Computed values

According to DFT-PBEsol, Ni₂SiO₄ spinel (+3% (111) biaxial strain) has a lowest zone-center optical phonon frequency (negative if imaginary) of 149.1 cm-1.
At the vdW-DF3-opt1 level, Ge₂BiSbSe₅ (R3m) shows a formation enthalpy of -0.25 eV per atom.
According to PBEsol+SOC, antiperovskite Co₃InN (in the unit cell of Co₃PdN) has a DOS within ~0.2 eV of E_F of 0.678 states/eV per atom, a maximum local spin moment of 0.844 μB and a maximum on-site orbital magnetic moment (absolute value) of 0.039 μB.
Experimentally, unstrained InSb (zinc blende, F-43m) has a highest zone-centre phonon of 180 cm⁻¹ (Raman spectroscopy). According to DFT-PBEsol, wurtzite InSb (P63mc) (-1.5% biaxial strain in the (0001) plane) (remark: without LO-TO splitting) has a highest phonon wavenumber at q = 0 (without LO–TO splitting) of 181 cm-1.